Computed values

Compound  Space group  System  measured  Theory  Remark  Volume [Å³ per atom]
TiVCN  P4/mmm  -  -  PBEsol  -  9.1
CoNiGeSi  P21/m  +0.75% uniaxial strain along [001]  -  MACE-MPA-0 (machine-learned potential)  -  12.7
α-lithium iodate  -  +1% (0001) biaxial strain  unstrained LiIO3 (P63): volume 13.44 Å³/atom (diffraction)  PBE  -  14.2
Pb₄Sn₃Te₇  C2/m  uniaxial strain ∥ [100]: +3%  -  MACE-MPA-0 (machine-learned potential)  -  35.0
FeCo3  Pmmm  -  -  PBEsol  -  10.6
fcc calcium  Fm-3m  P = 2 GPa  Ca (Fm-3m) at ambient pressure: volume 43.93 Å³/atom (298 K, diffraction)  vdW-DF-cx  -  37.0
SnSi3C2Ge2  P3m1  -  -  PET-MAD-S 1.6 (machine-learned potential)  -  16.9
Hf2TiO6  I4/mmm  at 8 GPa  -  MACE-MPA-0 (machine-learned potential)  -  10.1
zinc-blende aluminium phosphide  F-43m  -  -  r²SCAN  -  20.5
MnFeCo₆  P4/mmm  +1.2% (100) biaxial strain  -  PET-OMat-S (machine-learned potential)  -  10.4
AuSbSSe  R3m  -  -  LAK  -  30.1
Fe₃PtNi₈  C2/m  -  -  PBEsol  -  11.1
Sn3Si7  R3m  -  -  GFN1-xTB (tight binding)  -  25.0
ordered In₀.₄Al₀.₆P₀.₆As₀.₄  R3m  +2.4% (0001) biaxial strain  -  RPBE  -  25.8
L10 NiFe  P4/mmm  +1% (001) biaxial strain  unstrained NiFe (P4/mmm): volume 11.49 Å³/atom (diffraction)  EAM (force field)  -  10.4
ordered CsO₃I₀.₅Br₀.₅  Cm  -1% (001) biaxial strain  -  revPBE+D3(BJ)  -  20.3
magnesium metatitanate  P4mm  P = 5 GPa  MgTiO3 (R-3) at ambient pressure: volume 10.26 Å³/atom (diffraction)  PET-OMAD-S (machine-learned potential)  -  11.5
BiSbO₂Te₂  Cmmm  P = 3 GPa  -  PBE  -  23.5
ordered Sn₀.₂₅Si₀.₇₅O₂  C2/m  +1% (010) biaxial strain  -  PET-OMat-S (machine-learned potential)  -  9.2
ordered In₀.₅Ga₀.₅N  P3m1  -0.75% (0001) biaxial strain  -  GFN1-xTB (tight binding)  -  14.8
In₂CS  P3m1  -  -  PBEsol  -  20.6
InGa6Sb7  R3m  -  -  PET-OMAD-S (machine-learned potential)  -  29.4
MgSc₂GeO₆  P2₁/c  P = 10 GPa  -  MACE-MPA-0 (machine-learned potential)  -  9.8
Pd₂In  P6₃/mmc  P = 6 GPa  -  optB86b-vdW  -  16.1
wurtzite aluminum nitride  P6₃mc  +1.5% (0001) biaxial strain  unstrained AlN (P63mc): volume 10.43 Å³/atom (diffraction)  r2SCAN+D3(BJ)  -  10.5
CuCr2S4  Fd-3m  at 5 GPa  CuCr2S4 (Fd-3m) at ambient pressure: volume 16.88 Å³/atom (diffraction)  SevenNet-0 (machine-learned potential)  -  16.3
WIr₃O₈  C2/m  +1.5% (100) biaxial strain  -  PBEsol  -  10.8
Ta₂CO  P-6m2  P = 15 GPa  -  PET-MAD-S 1.6 (machine-learned potential)  -  10.7
Nb₃WC₂  Cm  uniaxial strain ∥ [001]: +0.5%  -  r²SCAN  -  13.7
ferrous sulfide  P4/nmm  -  volume 16.98 Å³/atom (diffraction)  r²SCAN  not the ground state; doubtful: it relaxed to a cell whose proportions differ from the given one's by over 8%  16.8
trigonal selenium  -  -1.2% (0001) biaxial strain  unstrained Se (P3221): volume 27.10 Å³/atom (diffraction)  PBE+D3(BJ)  -  24.0
TiW4Ru5  P4/mmm  -  -  vdW-DF2  -  15.9